{"formula": "TaNbAsSb", "sg": "Pc", "xc": "PET-OMat-S (machine-learned potential)", "remark": "without LO-TO splitting", "maximum zone-center phonon frequency (no LO-TO splitting) [cm-1]": 283}
{"formula": "BiScO3", "sg": "R32", "xc": "SevenNet-l3i5 (machine-learned potential)", "remark": "without LO-TO splitting", "maximum zone-center phonon frequency (no LO-TO splitting) [cm-1]": 536}
{"formula": "W2O3Se3", "sg": "Cmm2", "xc": "PET-MAD-S 1.6 (machine-learned potential)", "remark": "without LO-TO splitting", "maximum zone-center phonon frequency (no LO-TO splitting) [cm-1]": 1001}
{"formula": "HfSSe", "case": "free-standing 2D crystal", "xc": "PET-OMAD-S (machine-learned potential)", "remark": "without LO-TO splitting", "maximum zone-center phonon frequency (no LO-TO splitting) [cm-1]": 301}
{"formula": "ordered GaSe0.75S0.25", "sg": "R3m", "measured": "GaSe0.75S0.25 (alloy, P-6m2): highest zone-centre phonon = 324.9 cm⁻¹ (300 K, Raman scattering)", "xc": "PET-OMat-S+D3(BJ) (machine-learned potential)", "remark": "without LO-TO splitting", "maximum zone-center phonon frequency (no LO-TO splitting) [cm-1]": 320}
{"formula": "ordered Ge0.25Si0.75", "sg": "P-4m2", "measured": "Ge0.25Si0.75 (diamond-type random alloy, Fd-3m): highest zone-centre phonon = 502 cm⁻¹ (film, 300 K, Raman scattering)", "xc": "PBEsol", "remark": "without LO-TO splitting", "maximum zone-center phonon frequency (no LO-TO splitting) [cm-1]": 485}
{"formula": "alpha-CsCl", "sg": "Pm-3m", "measured": "CsCl (Pm-3m): highest zone-centre phonon = 101 cm⁻¹ (film, far-infrared transmission)", "xc": "PET-MAD-S 1.6 (machine-learned potential)", "remark": "without LO-TO splitting", "maximum zone-center phonon frequency (no LO-TO splitting) [cm-1]": 95}
{"formula": "LuSiGeNbO8", "sg": "I-4m2", "xc": "LDA", "remark": "without LO-TO splitting", "maximum zone-center phonon frequency (no LO-TO splitting) [cm-1]": 1045}